Computed values

orthorhombic B1 F4 In1 (001) in Pnma was studied in r2SCAN+rVV10, where its specific surface energy equals 0.16 J m⁻².

hexagonal Nb1 Ni6 Sc1 in P63/mmc was studied in MS2, where its density ρ equals 8.47 g/cm³ and its total DOS at the Fermi energy equals 0.24 per eV per atom.

Within r2SCAN+rVV10, vacancy-ordered double perovskite Rb2ZrCl6 in Fm-3m is found to have a rigidity modulus of 10 GPa and a modulus of elasticity in tension of 24 GPa.

tetragonal Cd3 O5 Si1 in P4/nmm was studied in HSE06, where its calculated smallest valence-to-conduction band separation at the same k-point equals 2.52 eV, its calculated energy gap including spin-orbit interaction equals 2.52 eV, its density ρ equals 6.34 g/cm³ and its energy relative to competing phases equals 2 meV atom⁻¹.

tetragonal Bi1 O4 Sb1 in I41/a was studied in r²SCAN, where its density ρ equals 8.02 g/cm³, its energy relative to competing phases equals 128 meV atom⁻¹ and its cohesive energy of the solid equals 4.09 eV/atom.

rhombohedral Ga4 Li1 Ni3 (0001) in R-3m was studied in r²SCAN (remark: on (0001), N next to Ga and Li, H to Ni), where its r2SCAN dissociative adsorption energy of NH3 (adjacent fragments) equals -0.62 eV.

Within the study of a defect (r2SCAN, against HSE06's band edges), lithium at an interstitial site (Li_i) in rhombohedral Bi1 O6 Y3 in R-3 is found to have a ΔHf of the defect at EF = E_VBM + Eg/2 in its most favorable growth limit of 1.83 eV and a ΔEf of the interstitial (EF at mid-gap, μ of the pure element) of -0.14 eV.

When TiO2 (Pbca) is measured, the volume is 10.72 Å³/atom (diffraction). Within HSE06, brookite TiO2 in Pbca is found to have a V/N of 10.6 Å^3/atom.